{"compound": "Ga3AsSb2", "space_group": "I-4m2", "method": "PET-MAD-S 1.6 (machine-learned potential)", "cell volume per atom [Å³ per atom]": 27}
{"compound": "La2Cu2Ag", "space_group": "P4/mbm", "system": "on the lattice of La2Cu2In", "method": "LDA (VWN)", "remark": "doubtful", "near-Fermi-level density of states (DOS, window half-width ≈ 0.2 eV) [states/eV per atom]": 0.678}
{"compound": "Ag3NO4", "space_group": "P-43n", "method": "DFT-PBEsol", "remark": "doubtful", "near-Fermi-level density of states (DOS, window half-width ≈ 0.4 eV) [states/eV per atom]": 0.063}
{"compound": "LiNi3Cu3Sn", "space_group": "Amm2", "system": "-2.4% (100) biaxial strain, out-of-plane dimension fixed", "method": "DFT-r2SCAN", "average nearest-neighbor distance ⟨dNN⟩ [Å]": 2.473, "shortest bond length from Cu to its first coordination sphere [Å]": 2.448, "d_max from Cu to its first coordination shell [Å]": 2.645}
{"compound": "AgNiSbCl", "space_group": "R3m", "method": "DFT (LDA)", "near-Fermi-level density of states (DOS, window half-width ≈ 0.2 eV) [states/eV per atom]": 0.559, "average Fermi velocity [10⁵ m/s]": 3.422}
{"compound": "Hf3Nb4C3N4", "space_group": "Cm", "system": "+1% uniaxial deformation along [010]", "method": "DFT-r2SCAN", "cell volume per atom [Å³ per atom]": 11}
{"compound": "La4Ga2N5", "space_group": "C2/m", "method": "r2SCAN+D4", "near-Fermi-level density of states (DOS, window half-width ≈ 0.4 eV) [states/eV per atom]": 0.094}
{"compound": "GaB4N3As2", "space_group": "R3m", "method": "DFT-PBE", "near-Fermi-level density of states (DOS, window half-width ≈ 0.2 eV) [states/eV per atom]": 0.046}
{"compound": "ScGaSi2O7", "space_group": "C2", "method": "DFT-PBEsol", "cell volume per atom [Å³ per atom]": 11}
{"compound": "Cu6TaNbTe8", "space_group": "P-42m", "method": "PET-OMAD-S (machine-learned potential)", "formation energy per atom [eV per atom]": -0.2}
{"compound": "cubic InN", "system": "at a pressure of 3 GPa", "method": "PET-OMat-S (machine-learned potential)", "cell volume per atom [Å³ per atom]": 16, "experimental value": "InN (P63mc) at ambient pressure: volume 15.39 Å³/atom (diffraction)"}
{"compound": "ScAl3C3", "space_group": "P63/mmc", "system": "+1.5% biaxial strain parallel to (0001)", "method": "PET-OMAD-S (machine-learned potential)", "remark": "without LO-TO splitting", "ω_max(Γ) [1/cm]": 786}